Ti4RhPd (P4/mmm) by PBEsol -> electronic DOS in a window of about ±0.2 eV centered on the Fermi energy 0.680 states/eV per atom, G_H 72.11 GPa, Hill-averaged Young's modulus 188.8 GPa, elastic modulus C11 251.5 GPa, elastic modulus C12 122.1 GPa, elastic modulus C13 134.1 GPa
AuAlS2 (P2/c), V_S× center, 32-atom host supercell, chemical potentials taken from the elemental phases by SevenNet-l3i5 (machine-learned potential) -> energy of formation 1.44 eV
Zr4CN (F222) by r²SCAN -> length of lattice vector a 6.473 Å, unit-cell edge length b 6.475 Å, c-axis length 9.702 Å, theoretical density 6.385 g/cm³, average nearest-neighbor distance ⟨d_NN⟩ 2.269 Å, average distance from Zr to its 3 nearest neighbors 2.286 Å
PtNi3Si4 (P21/m), (010) surface, 3.4 Å film by r²SCAN -> work function φ 4.95 eV
orthorhombic CuGeO3, Pt_Cu center, substitution level 1/6 by HSE06 (remark: not the ground state) -> calculated largest gap near E_F 2.781 eV, calculated electronic gap between occupied and empty levels 2.781 eV, cell spin magnetic moment 5 μB, maximum site-projected spin moment 0.785 μB [experiment: undoped CuGeO3 (orthorhombic chain germanate, Pmma): band gap 3.5 eV (optical absorption)]
RbCaCl3 (P4/mbm), (100) surface, 7.4 Å film by HSE12 -> E_vac − E_CBM 1.49 eV
CoNi2AgAl4 (P4/mmm), V_Ni× center, 32-atom supercell by HSE06 -> electronic DOS in a window of about ±0.4 eV centered on the Fermi energy 0.216 states/eV per atom, spin polarisation near the Fermi level -8.57 %, cell spin magnetic moment 5.917 μB, maximum site-projected spin moment 1.448 μB
AgAu7CuSn2 (Cm) by r2SCAN+SOC -> electronic DOS in a window of about ±0.4 eV centered on the Fermi energy 0.311 states/eV per atom
MnCu2Ga (Fm-3m), (110) face, film 4.1 angstroms in thickness by PBEsol -> net magnetization 1.05 Bohr magnetons per atom
MnPt3O8, Sb_Pt center in a sheet, substitution level 1/9 by r²SCAN -> length of lattice vector a 6.124 Å, separation of the outermost nuclei along the surface normal 1.978 Å, average bond length at the dopant site (6 nearest neighbors) 2.017 Å, per-atom area change ΔA/A_0 0.935 %
HfSiSe4 (I41/a) by PBEsol -> electronic DOS in a window of about ±0.4 eV centered on the Fermi energy 0.175 states/eV per atom
LaPdCd (P-62m), (10-10) face, film 13.2 angstroms in thickness by MGGAC -> electronic DOS in a window of about ±0.2 eV centered on the Fermi energy 0.812 states/eV per atom
In4Al3P4As3 (P1), P_In× center (site 4 of 4), 28-atom host supercell, chemical potentials taken from the elemental phases by HSE06 -> energy of formation 2.73 eV
Sr2Cu2ZnO2S2 (I4/mmm), (100) face, film 7.9 angstroms in thickness by r²SCAN -> calculated bandgap energy 1.10 eV [experiment: bulk Sr2Cu2ZnO2S2 (I4/mmm): band gap 2.5 eV]
Ca2HfPbO6 (P21/c), (010) face, film 8.7 angstroms in thickness by HSE06 -> E_vac − E_VBM 7.13 eV
CsCl-type RuSi (Pm-3m), Sc substituting for Ru, 1 in 16 by PBEsol -> electronic DOS in a window of about ±0.4 eV centered on the Fermi energy 0.337 states/eV per atom